First-principles data

Task: estimate the MACE-MPA-0 (machine-learned potential) result for Bi1 Cd2 In1 O6 in #146.
Answer: formation energy -1.27 eV per atom

Task: estimate the PBEsol result for Fe3 Si2 W1 in #123 (ε_[100] = +1.5%, uniaxial).
Answer: lowest optical phonon at the zone centre (negative if imaginary) 124.7 cm⁻¹

Task: estimate the r2SCAN result for K2 Li4 P1 Sb1 in #25.
Answer: mean electron effective mass 0.31 electron masses

Task: estimate the PBEsol result for Al5 Cu3 in #10.
Answer: density of states within about 0.2 eV of the Fermi level 0.291 states/eV per atom

Q: What does r2SCAN give for Heusler ScAu2Al?
A: The volume is 17.6 Å³ per atom.

Task: estimate the PBEsol+D3 result for defect chalcopyrite ZnGa2S4.
Answer: volume 20.0 Å³ per atom

Q: What does DD-r2SCANH give for CaPbCdO2Cl2 in Cm?
A: The calculated band gap is 5.06 eV.

Task: estimate the PBEsol result for tetragonal LaSeF (remark: without LO-TO splitting).
Answer: highest zone-center phonon frequency 290 cm⁻¹

Task: estimate the r2SCAN result for Li3LuAs2 in P-3m1.
Answer: density 5.699 g/cm³, mean distance to the nearest neighbour 2.593 Å, lattice constant a 4.175 Å, lattice constant c 6.671 Å and mean distance from the Lu site to its 6 nearest neighbours 2.922 Å

Q: What does B3PW91 give for Al1 As2 Ga3 Sb2 in #5 (remark: doubtful: it includes the strain energy of another functional's geometry)?
A: The energy of mixing from Al2AsSb and Ga2AsSb in the I-42d structure is 2.255 meV/atom.

Q: What does SCAN give for CdO in F-43m (at 6 GPa)?
A: The volume is 15.4 Å³ per atom.
When CdO (Fm-3m) at ambient pressure is measured, the volume is 12.95 Å³/atom (diffraction).

Q: What does LDA give for Cs1 In2 K1 Pb2 in #99?
A: The volume is 34.9 Å³ per atom.

Q: What does PBEsol give for LiNbO3-type LiTaO3?
A: The volume is 10.5 Å³ per atom.
When it is measured, the volume is 10.56 Å³/atom (diffraction).

Q: What does PET-OMat-S (machine-learned potential) give for P2 Se1 Y3 in #71?
A: The lowest optical phonon at the zone centre (negative if imaginary) is 103.5 cm⁻¹.

Q: What does r2SCAN give for Ga1 In1 N4 Sc2 in #12?
A: The mean distance from the Ga site to its 6 nearest neighbours is 2.202 Å.

Q: What does PBEsol give for N4 Nb3 O4 Ta1 in #8?
A: The lowest optical phonon at the zone centre (negative if imaginary) is 69.13 cm⁻¹.